Computed values

We ran r²SCAN+rVV10 on Ca2PO3N in Pnma, no. 62 and found that its K0 is 105 GPa.

We ran GGA-PBEsol on Ga3RuBa in Pm-3m, no. 221 and found that its enthalpy of formation is -0.48 eV per atom.

We ran r²SCAN on Nb2GeC MAX phase in P63/mmc and found that its K0 is 206 GPa.

We ran HSE on Si2Se in Cmcm and found that its theoretical Eg is 0.57 eV.

When Pr6GeN4 in Cmcm, no. 63 is calculated with r²SCAN (remark: 4f moments left out; the magnetic order is undecided), the net magnetization is 0.09 Bohr magnetons per atom.

We ran r²SCAN on Sr32TiV7N32 in P1 and found that its ρ is 4.53 g/cm3, its formation energy ΔEcp relative to the most competing phases is 17 meV/atom and its atomization energy per atom is 4.56 eV per atom.

We ran RPA, on RPBE's structures on a (10-10)-oriented surface of Ba3NaO in P63/mmc, no. 194 (sites: 1) and found that its H adsorption energy (RPA) is -0.84 eV.

We ran r²SCAN+rVV10 on a (113)-oriented surface of Ga5CoZr in P4/mmm, no. 123 (no spin) and found that its surface energy γ is 1.41 J m-2.

When Ba2Bi2O5 in P21/c is calculated with QSGW with the vertex, the vertex-corrected QSGW band gap is 4.11 eV and the lowest direct QP bandgap (QSGW incl. vertex correction) is 4.11 eV.

When Rb2Ga2B2P4O18H2 in P-1, no. 2 is calculated with r²SCAN, the elastic shear modulus is 45 GPa and the Young's modulus E is 112 GPa.

When a (11-23)-oriented surface of YLa3O6 in R-3, no. 148 is calculated with r²SCAN, the surface energy γ is 1.03 J m-2.

When a (001)-oriented surface of MoZrN in P4/nmm, no. 129 is calculated with r²SCAN+rVV10, the WF is 2.88 eV.

When a (310)-oriented surface of antiperovskite TlTi3N is calculated with r²SCAN, the surface energy γ is 1.85 J m-2.

We ran the study of a defect in HSE06 (with r²SCAN's lattice and size correction) on a Na-on-Ca substitution in rankinite (Ca3Si2O7) and found that its donor ionisation energy EC − ED calculated with HSE06 is 5.53 eV, its defect acceptor ionization energy EA − EV calculated with HSE06 is 0.65 eV and its distance of the deepest charge transition level from the closer band edge, calculated with HSE06 is 0.65 eV.

We ran r²SCAN on cubic Laves phase Fe2Hf and found that its ρ is 11.16 g/cm3, its formation energy ΔEcp relative to the most competing phases is -111 meV/atom, its atomization energy per atom is 5.52 eV per atom and its density of states at the Fermi energy is 0.47 per eV per atom.

We ran r²SCAN+rVV10 on NaSnHPO4F in P21/c, no. 14 and found that its net magnetization is 0.00 Bohr magnetons per atom.

When ordered Ag2ZnSiSe3.875S0.125 in P1, no. 1 is calculated with r²SCANh, the V/N is 24.0 Å^3/atom.

We ran r²SCAN+rVV10 on FeNb4V3Se20 in Pm and found that its exfoliation energy per unit area is 25.0 meV/Å² and its exfoliation energy E_exf (dispersion term omitted) is 6.43 meV/Å².

When Ni3Rh2 in Immm is calculated with OFR2, the site magnetic moment (max.) is 0.82 Bohr magnetons, the Js is 0.74 T, the unsigned degree of spin polarisation at EF is 39 % and the energy of the lowest non-ferromagnetic order relative to the ferromagnetic state is 10 meV per magnetic atom.

We ran r²SCAN on PtFeSb4 in P2/m, no. 10 and found that its enthalpy of formation is -0.22 eV per atom.

We ran the study of adsorption in HSE06 (starting from r²SCAN+rVV10's structures) on a (001)-oriented surface of AlBa3Sb3 in Cmce, no. 64 and found that its E_ads(O) from HSE06 is 0.17 eV, its E_ads(S) from HSE06 is -0.98 eV and its E_ads(O) − E_ads(S) (HSE06) is 1.15 eV.

As measured, ScLaO3 (Pnma) has a band gap of 6.0 eV (onset of optical conductivity). We ran HSE on perovskite ScLaO3 and found that its theoretical direct gap Eg^dir is 5.86 eV.

We ran the study of doping limits (r²SCAN, against HSE06's band edges) on zinc-blende GeSi in F-43m and found that its depth of the n-type pinning level below the bottom of the conduction band is -0.66 eV, its lowest Fermi level attainable by p-type doping, referenced to the VBM is -1.51 eV and its larger of the doping-limit offsets EC − E_lim(n) and E_lim(p) − EV is -0.66 eV.

When RbCu2(SO4)2(OH)·H2O in Cm, no. 8 is calculated with r²SCAN, the K0 is 42 GPa.